Computed values

[PBE] indium tribromide (C2/m, no. 12): volume = 37.8 Å³ per atom; vs expt.: volume = 30.33 Å³/atom (diffraction)
[BLYP] Ba2YInTe5 (Cmc2_1, no. 36): formation energy = -1.40 eV per atom
[CAM-B3LYP] SnP2S6 (R3, no. 146), on the r2SCAN+rVV10 structure: theoretical band gap = 4.79 eV; vs expt.: band gap = 2.3 eV (layered rhombohedral R3, single crystal, UV-Vis-NIR transmission)
[r2SCAN+D4] orthorhombic europic fluoride: formation energy = -4.03 eV per atom; vs expt.: formation enthalpy = -1612 kJ/mol
[PBE] ScAu (Pm-3m): formation energy = -0.81 eV per atom; vs expt.: formation enthalpy = -152 kJ/mol
[PBEsol] KTA (KTA): electronic permittivity = 3.81
[BEEF-vdW] beta-pyrochlore RbOs2O6: theoretical band gap = 0.00 eV; vs expt.: band gap = 0 eV (a metal, no gap)
[HSE06, corrected for spin-orbit coupling] tetragonal Heusler Rh2FeSn: formation energy = -0.64 eV per atom
[PBE] orthorhombic perovskite barium zirconium trisulfide: volume = 25.3 Å³ per atom
[SCAN] KBOC (R3m, no. 160): formation energy = -2.59 eV per atom
[RPBE] orthorhombic yttrium monoaluminate: volume = 10.7 Å³ per atom; vs expt.: YAlO3 (P63/mmc): volume = 12.34 Å³/atom (diffraction)
[optB86b-vdW] In4Te3 (Pnnm): volume = 32.3 Å³ per atom; vs expt.: volume = 31.62 Å³/atom (diffraction)
[r2SCAN+rVV10] hexagonal Laves phase CaMg2: cohesive energy = 2.08 eV per atom
[HSEsol] In2BP3O12 (P63/m): lattice constant a = 8.188 Å, lattice constant c = 7.752 Å; vs expt.: a = 8.17, c = 7.737 Å (293 K, diffraction)
[r2SCAN0] fangite (Tl3AsS4): formation energy = -0.42 eV per atom
[rev-vdW-DF2] Mn3Sn (P6_3/mmc, no. 194): longitudinal speed of sound = 4.81 km/s, transverse speed of sound = 2.53 km/s, Debye temperature = 345 K
[revTPSS] Bi2Hg3S2Cl8 (C2/m, no. 12): volume = 27.5 Å³ per atom; vs expt.: volume = 26.40 Å³/atom (293 K, diffraction)
[G0W0 and the Wannier-Mott model, for the lowest exciton, which may be dark or indirect] CaZn2P2 (P-3m1), on the r2SCAN structure (remark: estimated for the indirect exciton, with the direct one at 2.02 eV, and with the binding by the Wannier–Mott model): theoretical optical gap = 1.75 eV
[r2SCAN+D4] cubic indium monophosphide (F-43m, no. 216) (remark: without LO-TO splitting): highest zone-center phonon = 300 cm⁻¹; vs expt.: highest zone-centre phonon = 305 cm⁻¹ (zinc blende, single crystal, 300 K, Raman scattering)
[RPBE] Nb3Ir (Pm-3n): volume = 17.5 Å³ per atom; vs expt.: volume = 16.89 Å³/atom (diffraction)
[r2SCAN] EuCdGeS4 (Ama2, no. 40): spin moment of Eu = 6.85 μB
[rev-vdW-DF2] thallium arsenic selenide (R3m, no. 160): bulk modulus = 22 GPa
[HSE06+D3] hexagonal close-packed technetium: lattice constant a = 2.692 Å, lattice constant c = 4.305 Å; vs expt.: a = 2.738, c = 4.394 Å (hcp, A3, 293 K)
[rVV10] rock-salt burnt lime (Fm-3m, no. 225): isotropic shear modulus = 78.6 GPa, isotropic Young's modulus = 191 GPa, isotropic Poisson's ratio = 0.216, elastic constant C11 = 221 GPa, elastic constant C12 = 57.5 GPa, elastic constant C13 = 57.5 GPa; vs expt.: shear modulus = 80.59 GPa (B1), Young's modulus = 200 GPa (ceramic), Poisson's ratio = 0.21 (isotropic average of measured elastic constants), C11 = 226 GPa, C12 = 57.81 GPa (rock salt, 298 K, sound velocities)
[DD-r2SCANH with spin-orbit coupling] rock-salt calcium monoselenide, on the r2SCAN+rVV10 structure: theoretical band gap = 3.48 eV; vs expt.: band gap = 3.85 eV
[HSE06 with spin-orbit coupling] hexagonal LaBr3 (P63/m), on the r2SCAN+rVV10 structure: theoretical band gap = 4.44 eV; vs expt.: band gap = 5.9 eV
[vdW-DF3-opt2] α-samarium metal (R-3m, no. 166): volume = 32.2 Å³ per atom; vs expt.: volume = 33.12 Å³/atom (diffraction)
[r2SCANh] A15 V3Sn: theoretical band gap = 0.20 eV; vs expt.: band gap = 0 eV (A15, a metal, no gap)
[r2SCANh] CuAs2O4 (P42/mbc): magnetic moment = 0.14 μB per atom; vs expt.: saturation moment per atom = 0.15 μB (tetragonal trippkeite (schafarzikite type), 1.85 K, SQUID magnetization)
[PBE0] gamma-tungstia: formation energy = -2.13 eV per atom; vs expt.: formation enthalpy = -200.8 kcal/mol (yellow, 298 K)
[HSE06] TiAu2 (I4/mmm, no. 139): spin moment of Ti = 0.80 μB
[r2SCAN0] HoCoO3 (Pnma) (remark: 4f levels left out): theoretical band gap = 4.60 eV